First-principles data

formula & symmetry & case & measured & theory & remark & result \\
\hline
hexagonal palladium monotelluride & - & +3.38% shear strain between [1-100] and [0001] & - & r2SCAN & - & DOS within ~0.2 eV of E$_F$ 0.499 states/eV per atom; mean Fermi speed 5.895 10⁵ m/s; strain energy per atom 1.272 meV atom⁻¹; shear component of the stress tensor 0.545 GPa \\
TiWRu$_3$Co$_3$ & P$\bar{4}$m2 & +1% biaxial strain in the (100) plane & - & MACE-MPA-0 (machine-learned potential) & - & strain energy per atom 2.390 meV atom⁻¹; average of the two in-plane principal stresses (tension taken as positive) 2.864 GPa \\
InMo & P4/nmm & - & - & HSE06 & doubtful & mean Fermi speed 5.927 10⁵ m/s \\
1T-titanium(IV) sulfide & - & - & band gap 0.3 eV (give or take 0.1, an indirect gap, at an unstated temperature, by angle-resolved photoemission, on a nearly stoichiometric sample) & rSCAN & doubtful: the gap is so narrow that the bands may be crossed or inverted & calculated bandgap energy 0.12 eV \\
vanadium ditelluride & P$\bar{6}$m2 & on the lattice of MoTe2 & - & r²SCAN+rVV10 & - & calculated bandgap energy 0.30 eV \\
Bi2TeI & R-3m & - & - & HSE06 & doubtful & calculated smallest direct gap 0.292 eV \\
CaSnCl$_6$ & R$\bar{3}$ & - & - & SCAN & doubtful: it includes the strain energy of another functional's geometry & formation enthalpy -1.71 eV per atom \\
TiNb$_2$Mo$_4$ & R3m & - & - & PBEsol & - & formation enthalpy 0.27 eV per atom \\
VSn2TaTe7Se & Pm & at 4 GPa & - & rev-vdW-DF2 & - & atomic volume 26.2 Å^3/atom \\
C2H14F4O5SZr & P-1 & - & - & DD-RSH-CAM & - & calculated bandgap energy 9.09 eV \\
Na$_2$FeH$_4$ & I4/mmm & - & - & PBEsol+SOC & doubtful & max. atomic spin moment m$_s$ 1.128 μB \\
Cs$_2$CrClBr$_5$ & I4mm & -1.2% biaxial strain in the (001) plane & - & rev-vdW-DF2+U & - & DOS within ~0.2 eV of E$_F$ 1.116 states/eV per atom; spin polarization near E$_F$ 18.04 %; max. atomic spin moment m$_s$ 3.124 μB \\
TaRu$_7$ & Fm$\bar{3}$m & - & - & MS-B86bl & - & formation enthalpy -0.03 eV per atom \\
Ru3GaC & Pm-3m & - & - & AM05 & - & atomic volume 12.5 Å^3/atom \\
TiSn$_2$S$_4$Se$_2$ & Cm & - & - & HSE06+D3 & - & mean distance d$_{avg}$ of the 6 nearest atoms from the Ti site 2.481 Å \\
Y$_3$Cu$_3$AlIn$_2$ & Amm2 & Amm2 order with 33% unlike pairs & - & r2SCAN & - & atomic volume 20.3 Å^3/atom \\